chalcopyrite CuGaTe₂ in I4̄2d; PBEsol; C44 35.50 GPa; ν_VRH 0.296; polycrystalline longitudinal sound velocity 3.902 km s⁻¹; transverse elastic wave velocity in the polycrystal 2.102 km s⁻¹; Debye temperature (elastic) 233.5 K; vs lab value: longitudinal speed of sound 3.817 km/s, transverse speed of sound 2.072 km/s, Debye temperature 226.2 K (low-temperature limit, T to 0 K)